Computed values

r²SCAN predicts that KAgTe (P6₃/mmc) (remark: without LO-TO splitting) has a highest-frequency Γ mode without LO–TO splitting of 142 cm-1. GAM predicts that W₂C (ditungsten carbide) (R3̄m) (remark: without LO-TO splitting) has a highest-frequency Γ mode without LO–TO splitting of 708 cm-1. MS-B86bl predicts that NbNi₂Si₃ (Cm) has an atomic volume of 14.1 Å^3/atom. r²SCAN gives PtAg₅ (P2/m) a computed energy band gap of 0.00 eV. r²SCAN gives ZnGaAsS (R3m) an atomic volume of 21.3 Å^3/atom. HSE06 predicts that RbP₃ (I4/mcm) has a computed energy band gap of 1.95 eV. optB88-vdW gives Al₂HfN₂ (C2/m) an electronic density of states near the Fermi level (within about 0.4 eV) of 0.288 states/eV per atom. When BN (F-43m) is measured, the volume is 5.91 Å³/atom (diffraction). GGA-PBEsol predicts that zinc-blende boron nitride has an atomic volume of 5.9 Å^3/atom. GGA-PBEsol predicts that MgGa₂Zn₂ (I4/mmm) has an electronic density of states near the Fermi level (within about 0.2 eV) of 0.276 states/eV per atom. r2SCAN+rVV10 gives ZrCuGa₂ (P4/nmm) an atomic volume of 16.3 Å^3/atom. HSE06 predicts that Heusler ScPd₂Sn (+3% [001] uniaxial strain, lateral dimensions fixed) has an electronic density of states near the Fermi level (within about 0.2 eV) of 0.370 states/eV per atom and a ⟨v_F⟩ of 6.507 10⁵ m/s. HSE06 gives Ag₈Ga (I4/mmm) a computed energy band gap of 0.00 eV.